Mg<sub>2</sub>Sc<sub>2</sub>Se<sub>5</sub> (magnesium scandium selenide) [C2/m] by r²SCAN+rVV10 => formation energy -1.7 eV/atom
Li3NiMnGaMo2O8 [C222] by r²SCAN+U => formation energy -2.0 eV/atom
Li<sub>4</sub>AsN<sub>3</sub> [Ibca] by DFT-r2SCAN => shear modulus 79 GPa, Young's modulus 186 GPa
PbIn<sub>2</sub>Te<sub>4</sub> (lead indium telluride) [P4/nbm] by r²SCAN+rVV10 => formation energy -0.4 eV/atom
inverse spinel CuFe<sub>2</sub>O<sub>4</sub> [Imma] by r²SCAN+U => formation energy -1.4 eV/atom [experiment: CuFe2O4 (phase not stated): formation enthalpy = -230.69 kcal/mol (single crystal, 298 K)]
ordered Ba<sub>0.5</sub>Ca<sub>0.5</sub>S [Pmmn] by DFT-r2SCAN => volume 28 Å³/atom
ordered LaSb<sub>0.8</sub>P<sub>0.2</sub> [P-3m1] by r²SCAN+rVV10 => volume 33 Å³/atom
MnO<sub>2</sub> (manganese oxide) [P-31m] by DFT-r2SCAN => largest atomic moment 2.41 μB, magnetisation 0.00 T, lead of parallel spins over the best other order -67 meV per magnetic atom [experiment: MnO2 (P42/mnm): ordered moment = 2.34 μB (for Mn)]
Cu<sub>2</sub>HfRuS<sub>5</sub> (copper hafnium ruthenium sulfide) [R3m] by r²SCAN+rVV10 => formation energy -0.8 eV/atom
Co<sub>3</sub>Ni<sub>4</sub>Cu intermetallic [P4/mmm], double counting: fixed, bands: r2scan, kelvin: 600 by r²SCAN+DMFT at 600 K with a fixed double counting, paramagnetic => paramagnet's gap by DMFT 0.0 eV, paramagnet's largest lasting local moment along one axis by DMFT 0.85 μB, largest instantaneous local moment along one axis by DMFT 1.60 μB
MoOCl<sub>2</sub> [C2/m] by DFT-HSE06 => calculated band gap 0.0 eV
Zn<sub>4</sub>SnGe<sub>4</sub>As<sub>6</sub>Te [F-43m], (100) facet by DFT-r2SCAN => surface energy 0.7 J/m2